Within DFT-r2SCAN, In2O3 [C2/m] (+2% biaxial strain in the (100) plane, other dimensions held) is found to have a mean distance to the closest neighbouring atom of 2.111 Å, a shortest bond length from In to its first coordination sphere of 2.074 Å and a first-shell In bond distance (max.) of 2.363 Å.
Within PBE+D3(BJ), berndtite (tin disulfide) [P-3m1, no. 164] (-3% [11-20] uniaxial strain, lateral dimensions fixed) is found to have a lowest q = 0 optical phonon frequency ν_opt (minus sign if imaginary) of 199.1 1/cm, an average ε∞ of 8.436 and a direction-averaged n(0) of 2.905. In the lab, unstrained SnS2 (P-3m1) shows an electronic permittivity of 5.7 (along c) and a refractive index of 2.16 (along c).
rocksalt tin selenide was studied in DFT-r2SCAN, where its mean atomic volume equals 27 Å^3/atom. Experiment gives SnSe (Fm-3m) a volume of 27.27 Å³/atom (diffraction).
monoclinic HfO2 [P21/c] (-1% uniaxial strain along [010]) was studied in HSE06@PBE, where its calculated lowest direct bandgap equals 5.919 eV. Experiment gives unstrained HfO2 (monoclinic, P21/c) a smallest direct gap of 5.61 eV (powder, 300 K, diffuse reflectance).
CHf2N2Nb [I4mm, no. 107] was studied in DFT (LDA), where its DOS within ~0.2 eV of EF equals 0.290 states/eV per atom.
Within PBE+D3(BJ), beta-gallium(II) sulfide ((0001) biaxial strain, ε = +3%) is found to have a lowest q = 0 optical phonon frequency ν_opt (minus sign if imaginary) of 23.11 1/cm.
Within PBE+D3(BJ), nickel(II) sulfide (NiS) [P4/nmm, no. 129] is found to have a DOS within ~0.2 eV of EF of 1.055 states/eV per atom, an average Fermi velocity of 3.363 10⁵ m/s, an isotropically averaged Drude plasma energy of 4.887 eV, an intraband plasma frequency ωp (E ∥ ab) of 5.735 eV, a bare c-axis plasma frequency ωp,c of 2.420 eV and a ⟨ρλ⟩ (orientational average) of 7.865 10⁻¹⁶ Ω m².
B3P2As [I-4m2] (-1% uniaxial strain along [100]) was studied in GFN1-xTB (tight binding) (remark: doubtful), where its conduction-band effective mass equals 0.43 m0.